{"formula": "single-crystal tungsten with (110) surface orientation", "xc": "DFT (PBEsol)", "vacuum work function [eV]": 4.91}
{"formula": "CoSi", "sg": "P2₁3", "case": "(301) face, outer planes as cut: Co/Co/Co/Si at depths of 0.0/0.1/0.3/0.6 Å", "xc": "RPBE//rev-vdW-DF2", "remark": "not checked against measurements", "vacuum work function [eV]": 4.25, "experimental value": "CoSi (P213): work function = 4.87 eV (polycrystal)"}
{"formula": "Ni₂Si", "sg": "Pnma", "case": "(012) face, outer planes as cut: Ni/Ni/Si/Si at depths of 0.0/0.1/0.3/0.5 Å, axes: 5.0 × 3.7 × 7.0 Å", "xc": "optB88-vdW//rev-vdW-DF2", "remark": "not checked against measurements", "vacuum work function [eV]": 5.03, "experimental value": "Ni2Si (Pnma): work function = 4.94 eV"}
{"formula": "VSi₂", "sg": "P6₂22", "case": "(0001) face", "xc": "optB88-vdW//rev-vdW-DF2", "remark": "not checked against measurements", "vacuum work function [eV]": 4.36, "experimental value": "VSi2 (P6422): work function = 4.63 eV (photoemission in ultrahigh vacuum)"}